DFT results

According to r2SCAN+D3(BJ), MgSnO2 (Imma) has a lattice constant a of 5.461 Å, a lattice constant b of 5.524 Å, a lattice constant c of 8.629 Å, a density of 4.466 g/cm³, a mean distance to the nearest neighbour of 2.040 Å and a shortest distance from Mg to its first shell of neighbours of 1.989 Å. According to GGA-PBEsol, MgZnSi2N4 (Pc) (at 20 GPa) has a lattice constant a of 4.867 Å, a lattice constant b of 5.095 Å, a lattice constant c of 7.860 Å, a density of 4.374 g/cm³, a mean distance to the nearest neighbour of 1.774 Å and a shortest distance from N to its first shell of neighbours of 1.701 Å. At the r2SCAN+D3(BJ) level, Nb2SSe2Te (P3m1, no. 156) (P3m1 order with 8% unlike pairs) shows a lattice constant a of 3.476 Å, a lattice constant c of 12.97 Å, a density of 6.160 g/cm³ and a mean distance to the nearest neighbour of 2.588 Å. At the r²SCAN level, SiSn (I-4m2) (at 2 GPa) shows a lattice constant a of 5.282 Å, a lattice constant c of 3.011 Å, a density of 5.804 g/cm³, a mean distance to the nearest neighbour of 2.746 Å and a shortest distance from Sn to another atom of 2.746 Å. At the GGA-PBEsol level, PtNiGe2 (Pmn2_1, no. 31) (-1% uniaxial strain along [010]) shows a lattice constant a of 3.631 Å, a lattice constant b of 5.440 Å, a lattice constant c of 5.950 Å, a density of 11.28 g/cm³, a mean distance to the nearest neighbour of 2.416 Å and a shortest distance from Pt to its first shell of neighbours of 2.403 Å. At the GGA-PBEsol level, Ge3Si (R3m, no. 160) shows a lattice constant a of 3.975 Å, a lattice constant c of 19.46 Å, a density of 4.603 g/cm³, a mean distance to the nearest neighbour of 2.419 Å, a shortest distance from Ge to its first shell of neighbours of 2.405 Å and a longest distance from Ge to its first shell of neighbours of 2.463 Å. In the lab, Lu2Si2O7 (C2/m) shows a = 6.762, b = 8.835, c = 4.711 Å (293 K, X-ray diffraction, on the paper's own axes) and a density of 6.23 g/cm³ (thortveitite type, monoclinic). At the GGA-PBEsol level, beta-Lu2Si2O7 shows a lattice constant a of 6.745 Å, a lattice constant b of 8.835 Å, a lattice constant c of 4.741 Å, a density of 6.226 g/cm³, a mean distance to the nearest neighbour of 1.739 Å and a β of the conventional cell of 102.0 °. At the PBE+U level, Cs2Cu3FeO4 (Ibam, no. 72) shows a lattice constant a of 5.257 Å, a lattice constant b of 10.35 Å and a lattice constant c of 12.40 Å. At the GGA-PBEsol level, NiCu3Al4 (P4/mmm) (-0.75% biaxial strain in the (110) plane) shows a lattice constant a of 2.933 Å, a lattice constant c of 11.58 Å, a density of 5.957 g/cm³, a mean distance to the nearest neighbour of 2.505 Å, a shortest distance from Al to its first shell of neighbours of 2.471 Å and a longest distance from Al to its first shell of neighbours of 2.953 Å. Measurements on Cd (hcp, P63/mmc) at ambient pressure find a density of 8650 kg/m³ (293 K). Measurements on Cd (hexagonal, P63/mmc) at ambient pressure find a = 2.979, c = 5.619 Å. According to GGA-PBEsol, hcp Cd (at 1.5 GPa) has a lattice constant a of 2.924 Å, a lattice constant c of 5.577 Å, a density of 9.038 g/cm³, a mean distance to the nearest neighbour of 2.924 Å, a shortest distance from Cd to its first shell of neighbours of 2.924 Å and a longest distance from Cd to its first shell of neighbours of 3.260 Å. Experiment gives TiCu (amorphous) a density of 6.25 g/cm³. According to r²SCAN, TiCu (Amm2, no. 38) has a lattice constant a of 4.423 Å, a lattice constant b of 2.748 Å, a lattice constant c of 14.13 Å, a density of 6.461 g/cm³, a mean distance to the nearest neighbour of 2.614 Å and a shortest distance from Cu to its first shell of neighbours of 2.521 Å. According to rev-vdW-DF2, GeBiSb3Te7 (P3m1, no. 156) has a lattice constant a of 4.325 Å, a lattice constant c of 23.74 Å, a density of 6.651 g/cm³, a mean distance to the nearest neighbour of 3.044 Å, a shortest distance from Sb to its first shell of neighbours of 3.027 Å and a longest distance from Sb to its first shell of neighbours of 3.197 Å. At the DFT-LDA level, MoPt5 (Cm, no. 8) (+1% biaxial strain in the (001) plane) shows a lattice constant a of 10.36 Å, a lattice constant b of 2.780 Å, a lattice constant c of 6.419 Å, a density of 19.99 g/cm³, a mean distance to the nearest neighbour of 2.686 Å and a shortest distance from Mo to its first shell of neighbours of 2.670 Å. According to r²SCAN, In2GaAlS6 (P-6m2, no. 187) (at 2 GPa) has a lattice constant a of 3.924 Å, a lattice constant c of 15.33 Å, a density of 4.213 g/cm³, a mean distance to the nearest neighbour of 2.423 Å, a shortest distance from Al to its first shell of neighbours of 2.266 Å and a longest distance from Al to its first shell of neighbours of 2.439 Å. In experiments on GeSb4Te7 (P-3m1), a = 4.21, c = 23.65 Å (hexagonal) and the density is 6.503 g/cm³ (trigonal, calculated from lattice parameters). According to rev-vdW-DF2, hexagonal GeSb4Te7 (P-3m1) has a lattice constant a of 4.310 Å, a lattice constant c of 23.61 Å, a density of 6.352 g/cm³, a mean distance to the nearest neighbour of 3.033 Å, a shortest distance from Sb to its first shell of neighbours of 3.024 Å and a longest distance from Sb to its first shell of neighbours of 3.194 Å. When ZnO (P63mc) is measured, a = 3.25, c = 5.206 Å (wurtzite, powder, biosynthesised at pH 12, crystallite size about 15 nm, X-ray diffraction) and the density is 5.66 g/cm³ (hexagonal). According to DFT-LDA, wurtzite ZnO (P6_3mc, no. 186) has a lattice constant a of 3.191 Å, a lattice constant c of 5.158 Å, a density of 5.941 g/cm³, a mean distance to the nearest neighbour of 1.946 Å and a shortest distance from Zn to another atom of 1.946 Å. At the GGA-PBE level, Si6CSn5 (Cm, no. 8) (-2.4% uniaxial strain along [100]) shows a lattice constant a of 16.61 Å, a lattice constant b of 3.198 Å, a lattice constant c of 9.982 Å, a density of 4.855 g/cm³, a mean distance to the nearest neighbour of 2.356 Å and a shortest distance from Sn to its first shell of neighbours of 2.329 Å. As measured, unstrained CuO (C2/c) has a density of 6.45 g/cm³ (298 K). According to GGA-PBE, CuO (P4_2/mmc, no. 131) (+3% biaxial strain in the (001) plane) has a lattice constant a of 3.032 Å, a lattice constant c of 5.059 Å, a density of 5.679 g/cm³, a mean distance to the nearest neighbour of 1.974 Å, a shortest distance from O to its first shell of neighbours of 1.974 Å and a longest distance from O to its first shell of neighbours of 1.974 Å. Experiment gives K3NaCr2O8 (P-3m1) a = 5.857, c = 7.521 Å (X-ray diffraction) and a density of 2.767 g/cm³ (hexagonal). At the GGA-PBE level, K3NaCr2O8 (P-3m1, no. 164) shows a lattice constant a of 5.950 Å, a lattice constant c of 7.625 Å, a density of 2.644 g/cm³, a mean distance to the nearest neighbour of 1.941 Å, a shortest distance from Na to its first shell of neighbours of 2.401 Å and a longest distance from Na to its first shell of neighbours of 2.401 Å. Measurements on BaMnF4 (Cmc21) find a = 4.22 Å (on the paper's own axes). At the PBE+U level, BaMnF4 (Cmc2_1, no. 36) shows a lattice constant a of 4.265 Å, a lattice constant b of 15.48 Å and a lattice constant c of 6.050 Å. At the r²SCAN level, SnSiGe2O8 (P-1, no. 2) (+1% biaxial strain in the (001) plane) shows a lattice constant a of 4.506 Å, a lattice constant b of 5.346 Å, a lattice constant c of 5.276 Å, a density of 5.982 g/cm³, a mean distance to the nearest neighbour of 1.848 Å and a shortest distance from Si to its first shell of neighbours of 1.792 Å. According to PBE+U, LuV4Co3O12 (C2/m, no. 12) has a lattice constant a of 10.54 Å, a lattice constant b of 7.442 Å, a lattice constant c of 7.458 Å and a β of the conventional cell of 134.9 °. At the GGA-PBEsol level, Ti4CN3 (Pmmm, no. 47) (at 3 GPa) shows a lattice constant a of 2.977 Å, a lattice constant b of 4.209 Å, a lattice constant c of 11.92 Å, a density of 5.458 g/cm³, a mean distance to the nearest neighbour of 2.097 Å and a shortest distance from C to its first shell of neighbours of 2.091 Å. Measurements on Li3FeN2 (Ibam) find a = 4.872, b = 9.677, c = 4.792 Å (powder, X-ray diffraction, on the paper's own axes). According to GGA-PBEsol, Li3FeN2 (Ibam) (-1.2% uniaxial strain along [010]) has a lattice constant a of 4.757 Å, a lattice constant b of 9.286 Å, a lattice constant c of 4.617 Å, a density of 3.409 g/cm³, a mean distance to the nearest neighbour of 1.970 Å and a shortest distance from N to its first shell of neighbours of 1.885 Å. At the GGA-PBE level, CaGaAl2As (P3m1, no. 156) shows a lattice constant a of 4.230 Å, a lattice constant c of 7.240 Å, a density of 3.534 g/cm³, a mean distance to the nearest neighbour of 2.655 Å, a shortest distance from Ca to its first shell of neighbours of 3.021 Å and a longest distance from Ca to its first shell of neighbours of 3.111 Å. Measurements on CdSe (P63mc) find a = 4.3, c = 7.011 Å (hexagonal, 297 K) and a density of 5684 kg/m³ (hexagonal 6mm). At the GGA-PBEsol level, wurtzite CdSe (P63mc) shows a lattice constant a of 4.308 Å, a lattice constant c of 7.031 Å, a density of 5.625 g/cm³, a mean distance to the nearest neighbour of 2.636 Å, a shortest distance from Se to its first shell of neighbours of 2.636 Å and a longest distance from Se to its first shell of neighbours of 2.641 Å. At the GGA-PBEsol level, CdPO3 (R3, no. 146) shows a lattice constant a of 5.584 Å, a lattice constant c of 18.41 Å, a density of 3.834 g/cm³, a mean distance to the nearest neighbour of 1.693 Å, a shortest distance from O to its first shell of neighbours of 1.494 Å and a longest distance from O to its first shell of neighbours of 1.624 Å. At the GGA-PBEsol level, AuIn3 (C2/m, no. 12) (-2.25% biaxial strain in the (001) plane) shows a lattice constant a of 6.042 Å, a lattice constant b of 3.495 Å, a lattice constant c of 8.982 Å, a density of 9.756 g/cm³, a mean distance to the nearest neighbour of 2.885 Å and a shortest distance from In to its first shell of neighbours of 2.802 Å. According to GGA-PBE, Ru3Al (Immm, no. 71) has a lattice constant a of 2.923 Å, a lattice constant b of 4.363 Å, a lattice constant c of 8.632 Å, a density of 9.963 g/cm³ and a mean distance to the nearest neighbour of 2.530 Å. At the GGA-PBE level, CoAgCu2 (P6/mmm, no. 191) shows a lattice constant a of 5.192 Å, a lattice constant c of 8.380 Å, a density of 7.484 g/cm³ and a mean distance to the nearest neighbour of 2.521 Å. At the GGA-PBEsol level, Co3Ni3Cu2 (Pmm2) (+1% biaxial strain in the (100) plane) shows a lattice constant a of 2.421 Å, a lattice constant b of 4.935 Å, a lattice constant c of 7.206 Å, a density of 9.256 g/cm³, a mean distance to the nearest neighbour of 2.421 Å and a shortest distance from Cu to its first shell of neighbours of 2.421 Å. According to GGA-PBEsol, SrLa2Sn3O9 (P-3m1, no. 164) has a lattice constant a of 5.880 Å, a lattice constant c of 7.239 Å, a density of 6.632 g/cm³, a mean distance to the nearest neighbour of 2.202 Å, a shortest distance from O to its first shell of neighbours of 2.045 Å and a longest distance from O to its first shell of neighbours of 2.124 Å.